DFT results

Crystal	Symmetry	Case	expt.	Theory	Remark	Result
TaVN	P4/nmm	-	-	PBEsol	-	density of states within about 0.2 eV of the Fermi level 0.459 states/eV per atom; shear modulus (Hill average) 168.5 GPa; Young's modulus (Hill average) 426.2 GPa; elastic constant C11 543.6 GPa; elastic constant C12 236.4 GPa; elastic constant C13 165.1 GPa
L21 AuAgZn₂	-	-	-	PBEsol	-	density of states within about 0.2 eV of the Fermi level 0.235 states/eV per atom; mean Fermi velocity 14.30 10⁵ m/s; shear modulus (Hill average) 26.48 GPa; Young's modulus (Hill average) 74.40 GPa; elastic constant C11 137.5 GPa; elastic constant C12 126.6 GPa
hcp Cd	-	under biaxial strain of +1.5% in the (10-10) plane, other dimensions fixed	-	PBE	doubtful	density of states within about 0.2 eV of the Fermi level 0.286 states/eV per atom; energy relative to the unstrained cell 3.768 meV/atom
hcp La	P6₃/mmc	-	-	r²SCAN+SOC	-	density of states within about 0.2 eV of the Fermi level 1.771 states/eV per atom
D022 NbAl₃	-	-	-	PBEsol	-	density of states within about 0.2 eV of the Fermi level 0.133 states/eV per atom; shear modulus (Hill average) 110.8 GPa; Young's modulus (Hill average) 260.4 GPa; elastic constant C11 258.4 GPa; elastic constant C12 101.2 GPa; elastic constant C13 50.41 GPa
gamma-TiAl	P4/mmm	-	-	r2SCAN	-	density of states within about 0.2 eV of the Fermi level 0.774 states/eV per atom; mean Fermi velocity 4.170 10⁵ m/s
K	Im-3m	-	-	optB88-vdW	-	density of states within about 0.2 eV of the Fermi level 0.670 states/eV per atom; mean Fermi velocity 8.716 10⁵ m/s
rock-salt TaC	Fm-3m	at 5 GPa	TaC (Fm-3m) at ambient pressure: plasma energy 7.9 eV (fit to optical phase data)	r2SCAN	-	density of states within about 0.2 eV of the Fermi level 0.298 states/eV per atom; mean Fermi velocity 10.12 10⁵ m/s; Drude plasma energy (mean over directions) 8.520 eV; resistivity times mean free path, ρλ (mean over directions) 6.940 10⁻¹⁶ Ω m²
CdSnS₂	P-4m2	in the CdZnS₂ lattice	-	MS2	doubtful	density of states within about 0.2 eV of the Fermi level 0.219 states/eV per atom
C54-TiSi₂	-	-0.75% axial strain in the [010] direction	unstrained TiSi2 (Fddd): plasma energy 4.2 eV (optical)	r2SCAN	-	density of states within about 0.2 eV of the Fermi level 0.341 states/eV per atom; Drude plasma energy (mean over directions) 5.359 eV; resistivity times mean free path, ρλ (mean over directions) 12.00 10⁻¹⁶ Ω m²; energy relative to the unstrained cell 0.861 meV/atom; uniaxial stress, positive in tension -2.574 GPa
D019 Ti3In	P63/mmc	-	-	BLYP	doubtful	density of states within about 0.2 eV of the Fermi level 0.888 states/eV per atom
NiB	Cmcm	-2.4% equibiaxial strain in (100)	-	r2SCAN	-	density of states within about 0.2 eV of the Fermi level 0.278 states/eV per atom; mean Fermi velocity 4.625 10⁵ m/s; Drude plasma energy (mean over directions) 4.921 eV; resistivity times mean free path, ρλ (mean over directions) 11.38 10⁻¹⁶ Ω m²; energy relative to the unstrained cell 13.28 meV/atom; mean in-plane stress, positive in tension -11.80 GPa